{"formula": "YScPtPd", "sg": "No. 216", "xc": "MACE-MPA-0 (machine-learned potential)", "remark": "without LO-TO splitting", "highest zone-center phonon frequency [cm⁻¹]": 177}
{"formula": "LiZnN (lithium zinc nitride)", "sg": "No. 216", "case": "uniaxially strained by -0.5% along [111]", "xc": "PET-OMat-S+D3(BJ) (machine-learned potential)", "remark": "without LO-TO splitting", "highest zone-center phonon frequency [cm⁻¹]": 491}
{"formula": "Hf₄TaW₃Si₄", "sg": "No. 121", "case": "(001)-plane biaxial strain: -1.5%", "xc": "DFT-PBEsol", "remark": "without LO-TO splitting", "highest zone-center phonon frequency [cm⁻¹]": 383}
{"formula": "In5GaAs2Bi4", "sg": "C2", "xc": "PET-OMat-S (machine-learned potential)", "remark": "without LO-TO splitting", "highest zone-center phonon frequency [cm⁻¹]": 191}
{"formula": "LuGa₂N₃", "sg": "No. 44", "xc": "DFT-PBEsol", "remark": "without LO-TO splitting", "highest zone-center phonon frequency [cm⁻¹]": 631}
{"formula": "LuGeTe₃", "sg": "No. 162", "xc": "rev-vdW-DF2", "remark": "without LO-TO splitting", "highest zone-center phonon frequency [cm⁻¹]": 272}
{"formula": "SnS₂ (tin(IV) sulfide)", "sg": "No. 166", "xc": "r²SCAN+D3(BJ)", "remark": "without LO-TO splitting", "highest zone-center phonon frequency [cm⁻¹]": 362, "expt.": "SnS2 (P-3m1): highest zone-centre phonon = 339 cm⁻¹ (single crystal, room-temperature far-infrared reflectivity)"}
{"formula": "Mg₃TaN₃", "sg": "No. 63", "case": "(100)-plane biaxial strain: +1%", "xc": "MACE-MPA-0 (machine-learned potential)", "remark": "without LO-TO splitting", "highest zone-center phonon frequency [cm⁻¹]": 785}
{"formula": "SrGeV2O8", "sg": "P-3", "xc": "DFT-PBEsol", "remark": "without LO-TO splitting", "highest zone-center phonon frequency [cm⁻¹]": 975}
{"formula": "MgBe₂SeS₂", "sg": "No. 9", "xc": "SG4", "remark": "without LO-TO splitting", "highest zone-center phonon frequency [cm⁻¹]": 568}
{"formula": "Pt₆SiGe₃", "sg": "No. 12", "case": "uniaxially strained by +1.6% along [100], zero transverse strain", "xc": "DFT-PBEsol", "remark": "without LO-TO splitting", "highest zone-center phonon frequency [cm⁻¹]": 273}
{"formula": "CdAu₂Sn", "sg": "No. 6", "xc": "SevenNet-l3i5 (machine-learned potential)", "remark": "doubtful: it relaxed to a cell whose proportions differ from the given one's by over 8%; without LO-TO splitting", "highest zone-center phonon frequency [cm⁻¹]": 131}
{"formula": "Ba₂MnTeO₆", "sg": "No. 225", "case": "(001)-plane biaxial strain: +0.75%", "xc": "hybrid DFT (HSE06)", "remark": "not the ground state; without LO-TO splitting", "highest zone-center phonon frequency [cm⁻¹]": 711}
{"formula": "Cr2AlB", "sg": "P63/mmc", "case": "-1.6% uniaxial strain along [11-20]", "xc": "hybrid DFT (HSE06)", "remark": "without LO-TO splitting", "highest zone-center phonon frequency [cm⁻¹]": 755}
{"formula": "Cs3Rb5Se4", "sg": "Pm", "xc": "hybrid DFT (HSE06)", "remark": "without LO-TO splitting", "highest zone-center phonon frequency [cm⁻¹]": 116}
{"formula": "CaAg₃Ga₂", "sg": "No. 65", "xc": "DFT-PBEsol", "remark": "without LO-TO splitting", "highest zone-center phonon frequency [cm⁻¹]": 231}
{"formula": "Al₄PAsSb₂", "sg": "No. 38", "xc": "PET-OMAD-S (machine-learned potential)", "remark": "without LO-TO splitting", "highest zone-center phonon frequency [cm⁻¹]": 372}
{"formula": "PbC₂O₄ (lead(II) oxalate)", "sg": "No. 15", "xc": "rVV10", "remark": "without LO-TO splitting", "highest zone-center phonon frequency [cm⁻¹]": 1524}
{"formula": "La₂Ge₂S₃OCl₂", "sg": "No. 6", "xc": "MACE-MPA-0 (machine-learned potential)", "remark": "without LO-TO splitting", "highest zone-center phonon frequency [cm⁻¹]": 392}
{"formula": "HfGa₅", "sg": "No. 65", "case": "at the lattice parameters of HfAl₅", "xc": "PET-MAD-S 1.6 (machine-learned potential)", "remark": "without LO-TO splitting", "highest zone-center phonon frequency [cm⁻¹]": 195}
{"formula": "Ga2AlB2As5", "sg": "R3m", "xc": "DFT-PBEsol", "remark": "without LO-TO splitting", "highest zone-center phonon frequency [cm⁻¹]": 650}
{"formula": "YSc₂In₂N₅", "sg": "No. 8", "case": "(001)-plane biaxial strain: +4.5%", "xc": "DFT-PBEsol", "remark": "without LO-TO splitting", "highest zone-center phonon frequency [cm⁻¹]": 610}
{"formula": "HfZr₂C", "sg": "No. 65", "xc": "DFT-PBEsol", "remark": "without LO-TO splitting", "highest zone-center phonon frequency [cm⁻¹]": 638}
{"formula": "NaBi₂TaO₆", "sg": "No. 146", "case": "(101̄0)-plane biaxial strain: -1.5%", "xc": "DFT-PBEsol", "remark": "without LO-TO splitting", "highest zone-center phonon frequency [cm⁻¹]": 715}